First-principles data

C₁₃H₆S₁₂ (space group P1̄), P = 0.5 GPa by r2SCAN+D4 -> atomic volume 14.6 Å3/atom [measured: C13H6S12 (P-1) at ambient pressure: volume 15.35 Å³/atom (150 K, diffraction)]
C₁₁H₇AuIN (space group P1̄) by rVV10 (remark: without LO-TO splitting) -> top zone-centre optical mode 3110 cm-1
GeHfO3 (space group Pm-3m), at 6 GPa by MS-PBEl -> effective mass of electrons 0.28 m_e
LaSb (space group P4/mmm) by RPA@r2SCAN -> formation energy -1.13 eV per atom [measured: LaSb (Fm-3m): formation enthalpy -261.1 kJ/mol (300 K, direct-reaction isoperibol calorimetry)]
C₅H₁₀CdN₄O₄S₂ (space group P2₁2₁2₁) by r2SCAN+D3(BJ) -> lowest zone-center optical phonon frequency (negative if imaginary) 36.49 cm-1
F₆In₂MoNa (space group P4/mmm), ordered P4/mmm structure with 67% unlike-atom pairs by HSE06 hybrid DFT -> density ρ 4.645 g/cm3, mean nearest-neighbor separation 2.269 Å
CNNaO (space group R3m), P = 8 GPa by DFT-LDA -> calculated energy gap 4.44 eV
CaPPt (space group Pmc2₁) by r2SCAN meta-GGA -> formation energy -1.29 eV per atom